Simulation summary

When TiBiFe₂O₆ (space group R3) is calculated with r2SCAN, the total magnetic moment per atom is 0.00 Bohr magnetons per atom.
We ran r2SCAN on MnSnSe₃ (space group R3) (+2% uniaxial strain along [0001]) and found that its total magnetic moment per atom is 0.78 Bohr magnetons per atom.
We ran r2SCAN on RuFeNiAl (space group F4̄3m) and found that its total magnetic moment per atom is 1.14 Bohr magnetons per atom.
When a sheet of NiCoSeTe is calculated with revPBE, the total magnetic moment per atom is 0.47 Bohr magnetons per atom.
In experiments on CoFe (Pm-3m), the net moment is 2.42 μB/atom (at room temperature, by vibrating sample magnetometry, on an annealed powder). When B2 CoFe (space group Pm3̄m) is calculated with PBEsol, the total magnetic moment per atom is 2.24 Bohr magnetons per atom.
Measurements on CrSBr (orthorhombic layered van der Waals, Pmmn) at ambient pressure find a saturation moment per atom of 0.9167 μB (single crystal, in a saturating field, magnetization). We ran vdW-DF-cx on chromium thiobromide (CrSBr) (space group Pmmn) (at 6 GPa) and found that its total magnetic moment per atom is 1.00 Bohr magnetons per atom.
We ran LDA (VWN) on CdCl2-type nickel dichloride (space group R3̄m) (-2% biaxial strain in the (0001) plane) and found that its total magnetic moment per atom is 0.67 Bohr magnetons per atom.
When Fe₆CoNi (space group Amm2) (+0.5% biaxial strain in the (001) plane) is calculated with PBEsol, the total magnetic moment per atom is 2.15 Bohr magnetons per atom.
We ran SCAN on Co4InBi (space group P-6m2) (at 12 GPa) (remark: doubtful: the cells may be in different spin or electronic states, so their differences needn't come from the stated change) and found that its total magnetic moment per atom is 0.70 Bohr magnetons per atom.
We ran PBE on chromium(III) tantalate (CrTaO₄) (space group Cmmm) and found that its total magnetic moment per atom is 0.50 Bohr magnetons per atom.
We ran AM05+U on CrVO4-type iron(III) vanadate (+2.25% shear strain between [001] and [010]) (remark: not the ground state) and found that its total magnetic moment per atom is 0.83 Bohr magnetons per atom.
We ran PBEsol+U on a 2D sheet of MnNi₂Cl₆ and found that its total magnetic moment per atom is 1.00 Bohr magnetons per atom.